DFT results

With HSE06 hybrid DFT, we obtain for KNa$_{2}$Au$_{3}$P$_{2}$ (potassium sodium gold phosphide) [R-3m] (+1.5% shear strain between [1-100] and [0001]) an average nearest-neighbor distance of 2.670 Å, a shortest K–neighbor distance in the first coordination shell of 3.545 Å and a longest center-to-vertex distance in the K coordination polyhedron of 3.733 Å. In the lab, unstrained As2Te3 (C2/m) shows a volume of 28.25 Å³/atom (diffraction). Calculations on rhombohedral arsenic tritelluride (-1.5% uniaxial strain along [0001]) with rVV10 yield a volume of 29.3 Å3/atom. Calculations on InGeTe$_{2}$ [R-3m] with GGA-PBEsol (remark: without LO-TO splitting) yield a highest-frequency Γ mode without LO–TO splitting of 147 cm⁻¹. Calculations on Cu2Al [P-3m1] with HSE06 hybrid DFT yield a volume of 12.7 Å3/atom.